Calculated properties

compound; symmetry; case; method; remark; result; experiment
ordered AgCl0.75Br0.25; Pm-3m, #221; -; DD-r²SCANH; -; computed VBM–CBM gap 2.8 eV; -
Ni2SrSi; R-3m, #166; -; PBEsol; -; V/N 18 Å^3/atom; -
ZnWTi2; Fm-3m, #225; -; RPA@r²SCAN; -; ΔEf 0.0 eV per atom; -
orthorhombic MgSiN2; -; [100] axis strained uniaxially by -1.2%; r2SCAN; -; "longest N–neighbour distance in the first coordination sphere 1.753 Å; average transverse strain 0.312 %"; -
ordered Ga0.5Al0.5P; R3m, #160; +1.5% (0001) biaxial strain; PBEsol; without LO-TO splitting; maximum zone-center phonon frequency (no LO-TO splitting) 426 1/cm; -
Rh3Sn; Fmmm; -; HSE06; -; computed VBM–CBM gap 0.0 eV; -
InBSb2; P-4m2; +2% uniaxial strain along [100], other dimensions held; vdW-DF-cx; -; "density of states within about 0.2 eV of the Fermi energy 0.115 states/eV per atom; strain energy 2.845 meV per atom; applied uniaxial stress (σ > 0 for tension) 1.688 GPa"; -
RuKF6; R-3, #148; -; r2SCAN; -; ΔEf -2.4 eV per atom; -
NbSi2C3; Imm2, #44; -; PBEsol; -; minimum optical phonon frequency ω_min at the Γ point (imaginary modes negative) 159.0 1/cm; -
In2MoZr3C2; P3m1, #156; -; r2SCAN; -; ΔEf -0.7 eV per atom; -
B2 GaCo; -; +2% (111) biaxial strain; r2SCAN; -; V/N 12 Å^3/atom; unstrained GaCo (Pm-3m): volume 11.92 Å³/atom (diffraction)
HfTi3S3Se5; P3m1; -; HSE06+D3(BJ); -; computed VBM–CBM gap 0.0 eV; -